tetragonal Co5B2P (I4/mcm) | DFT-r2SCAN | E_f -0.25 eV/atom
BeBrF (P21/c) | r²SCAN+rVV10 | energy of exfoliation 7.6 meV/Å²
monoclinic MnNaF4 (C2/m), start: HSE06 | spin-polarised G₀W₀@HSE06 | height of the lowest empty d state above the conduction band bottom from one-shot GW on top of HSE06 0.00 eV
monoclinic V2O2F (C2/c) | DFT-r2SCAN | mean atomic volume 10.6 Å^3/atom
hexagonal tellurium (Te) (P6/mmm) | DFT-PBE | density 6.81 g/cc | energy above the convex hull of competing phases 221 meV/atom | E_coh per atom 2.20 eV/atom | DOS at the Fermi level 0.81 per eV per atom; vs experiment: Te (P3121): cohesive energy = 47 kcal/mol; Te (hexagonal-rhombohedral, metallic, P3121): density = 6.24 g/cm³
BiTe2Br4 (P-1) | r²SCAN+rVV10 | E_f -0.53 eV/atom
orthorhombic CoTi3B2 (Amm2) | DFT-r2SCAN | theoretical E_gap 0.00 eV
triclinic FeBiPbS4 (P-1) | DFT-r2SCAN | E_f -0.51 eV/atom
orthorhombic Ca3Na2Cl8 (Pmmm) | r²SCAN+rVV10 | E_f -2.52 eV/atom
hexagonal CoFe3Lu2 (P63/mmc) | DFT-r2SCAN | mean atomic volume 15.6 Å^3/atom
hexagonal Os2La2I (P63/mmc), element: Os | PBEsol, harmonic | one-dimensional root mean square displacement of osmium atoms at 298 K (PBEsol) 0.118 Å
CoNi2Ge3 (P63/mmc) | DFT-r2SCAN | G 56 GPa | Young's modulus E 151 GPa
tetragonal MnOF3 (P42/mnm) | r²SCAN+rVV10 (remark: the magnetic order is undecided) | site magnetic moment (max.) 1.92 Bohr magnetons | μ0M 0.41 T | unsigned degree of spin polarisation at EF 100 % | E(lowest non-FM order) − E(FM) 3.1 meV per magnetic atom
rhombohedral GaInZn3O6 (R3m) | DFT-HSE06 | theoretical E_gap 2.80 eV; vs experiment: GaInZn3O6 (amorphous): optical gap = 2.95 eV (298 K, nominal target composition, film Zn content differs, Tauc plot)
tetragonal GaPt2USi (P4/nmm) | DFT-r2SCAN | density 13.33 g/cc | energy above the convex hull of competing phases 99 meV/atom | E_coh per atom 5.67 eV/atom | DOS at the Fermi level 0.57 per eV per atom
MnTe (Pnma) | r²SCAN linear response | linear-response magnon bandwidth W 63 meV | Weiss temperature from linear-response exchange parameters -1021 K | linear-response magnon speed 19.4 km/s; vs experiment: MnTe (phase not stated): Curie-Weiss temperature = -690 K (hexagonal layered magnetic-ion lattice)
half-Heusler SnAuMg | DFT-r2SCAN | density 8.46 g/cc | energy above the convex hull of competing phases -66 meV/atom | E_coh per atom 3.27 eV/atom | DOS at the Fermi level 0.33 per eV per atom
rhombohedral SOF7B (R3m) | r²SCAN+D4 | E_f -2.20 eV/atom
tetragonal Th2Sb (I4/mmm) | DFT-r2SCAN | E_f -0.74 eV/atom
rhombohedral Be2EuLi2Ge2 (R-3m) | r²SCAN+rVV10 | E_f -0.36 eV/atom
tetragonal molybdenum monoboride | DFT-r2SCAN | bulk modulus B0 326 GPa; vs experiment: bulk modulus = 311 GPa (powder, angle-dispersive X-ray diffraction in a diamond anvil cell)
orthorhombic AgCsS (Cmcm) | optB86b-vdW | density 4.67 g/cc
V6WRe (Pm-3) | DFT-r2SCAN | E_f -0.07 eV/atom
tetragonal Bi3O4Cl (P4/mmm) | r²SCAN+rVV10 | mean atomic volume 17.2 Å^3/atom; vs experiment: Bi3O4Cl (C2/c): volume = 18.66 Å³/atom (293 K, diffraction)
monoclinic bismuth manganese trioxide (C2/c) | DFT-r2SCAN | site magnetic moment (max.) 3.80 Bohr magnetons | μ0M 0.76 T | unsigned degree of spin polarisation at EF 100 % | E(lowest non-FM order) − E(FM) 54 meV per magnetic atom; vs experiment: saturation moment per atom = 0.72 μB (monoclinic distorted perovskite, ceramic, 5 K, magnetometry); BiMnO3 (monoclinic perovskite, C2): ordered moment = 3.2 μB (for Mn, 20 K, neutron powder diffraction)
NiAs-type BaO (P63/mmc), compare: structure | BEEF-vdW against the same structure | BEEF-vdW excess energy over the more stable structure reported for the trial 31 meV/atom
tetragonal MnGeO4 (I41md) | DFT-PBEsol | E_f -1.72 eV/atom
orthorhombic LaTaO6Te (Cmc21), no spin | DFT-PBE | mean atomic volume 14.1 Å^3/atom
hexagonal AlGaEu (P63/mmc) | DFT-r2SCAN | total magnetic moment per atom 2.37 μB/atom
tetragonal Chinese purple (BaCuSi2O6) (P4/mmm) | DFT-r2SCAN | theoretical minimum direct band gap 1.98 eV
CuRhCl4 (Imma) | DFT-r2SCAN | theoretical E_gap 0.00 eV
NaMnO2 (Pnma) | r²SCAN+U | E_f -2.00 eV/atom